Calculations on Hf3Ba8Sb4O24 (Pm-3m) with DFT-HSE06 yield a calculated band-gap energy of 4.7 eV.
Calculations on Ba3SiO6 (C2/c) with DFT-HSE06 yield a calculated band-gap energy of 5.5 eV.
With DFT-HSE06, we obtain for Mg3MnB8F32 (C2/m) a calculated band-gap energy of 7.3 eV.
With DFT-HSE06, we obtain for Al2ZnMgAs2Te2 (Pmc2_1) a calculated band-gap energy of 2.2 eV.
Calculations on TiGeSiO6 (P321) with DFT-HSE06 yield a calculated band-gap energy of 4.2 eV.
Experiment gives CaO (Fm-3m) a band gap of 7.0 eV. Calculations on rock-salt CaO (Fm-3m) with HSEsol yield a calculated band-gap energy of 5.2 eV.
With DFT-HSE06, we obtain for Hf2HgS4 (P-3m1) a calculated band-gap energy of 0.4 eV.
Calculations on La3BaSbTe3 (R3m) with r2SCAN+rVV10 yield a calculated band-gap energy of 0.0 eV.
Calculations on VCuO3 (C2/c) with r2SCAN+U yield a calculated band-gap energy of 0.7 eV.
With r2SCAN+rVV10, we obtain for NbNiF8 (P-1) a calculated band-gap energy of 0.8 eV.
With DFT-HSE06, we obtain for In2SiO5 (C2/c) a calculated band-gap energy of 3.5 eV.
With DFT-PBEsol, we obtain for Nd2SrO4 (Cmcm) (remark: 4f levels left out) a calculated band-gap energy of 2.6 eV.
With DFT-r2SCAN, we obtain for MoNiPS2 (P3m1) a calculated band-gap energy of 0.0 eV.
With HSE06+D3, we obtain for Mo17SiS36 (P-6m2) a calculated band-gap energy of 0.3 eV.
With r2SCAN+rVV10, we obtain for Rh2ScYTe2 (Pmn2_1) a calculated band-gap energy of 0.0 eV.
Calculations on Cu2GeSe2S (Imm2) with DFT-HSE06 yield a calculated band-gap energy of 0.0 eV.
Calculations on Os2Y2O7 (Fd-3m) with DFT-r2SCAN yield a calculated band-gap energy of 0.1 eV.
When Ag2GeS3 (Cmc21) is measured, the band gap is 2.04 eV (powder, UV-vis diffuse reflectance). Calculations on Ag2GeS3 (P2_1/c) with DFT-HSE06 yield a calculated band-gap energy of 2.1 eV.
Calculations on ordered Ac2Te0.5S2.5 (Cc) with DFT-HSE06 yield a calculated band-gap energy of 2.9 eV.
With an optimally tuned hybrid with spin-orbit coupling, we obtain for Ba4B11O20F (Cmc21) a calculated band-gap energy of 8.5 eV.
Experimentally, GeSe (orthorhombic) has a band gap of 1.2 eV (approximate value). Calculations on GeSe (R-3m) with G0W0 with spin-orbit coupling yield a calculated band-gap energy of 1.0 eV.
Calculations on CmZrO4 (Fd-3m) with DFT-HSE06 yield a calculated band-gap energy of 1.2 eV.
Calculations on BaZn3Al2 (Pnma) with DFT (LDA) yield a calculated band-gap energy of 0.0 eV.
With r2SCAN+U, we obtain for Mo2Cs3O8 (C2/c) a calculated band-gap energy of 1.7 eV.
Calculations on InAs3O9 (P-6c2) with DFT-r2SCAN yield a calculated band-gap energy of 3.3 eV.
Calculations on Ti3Sc6C7 (P-31m) with DFT-r2SCAN yield a calculated band-gap energy of 0.0 eV.
Calculations on Bi3ScS6 (P21/c) with DFT-HSE06 yield a calculated band-gap energy of 2.4 eV.
With DFT-HSE06, we obtain for Ca11Sb12O41 (P3m1) a calculated band-gap energy of 0.4 eV.
Calculations on Sb2Si2O7 (C2/m) with G0W0 with spin-orbit coupling yield a calculated band-gap energy of 4.1 eV.
Calculations on K3Sr16Sm5As2S22 (C2/m) with DFT-HSE06 (remark: 4f levels left out) yield a calculated band-gap energy of 1.9 eV.
Calculations on Bi2TeS2 (R-3m) with DFT-HSE06 yield a calculated band-gap energy of 1.1 eV.
With DFT-r2SCAN, we obtain for V5Ag (P4/nmm) a calculated band-gap energy of 0.0 eV.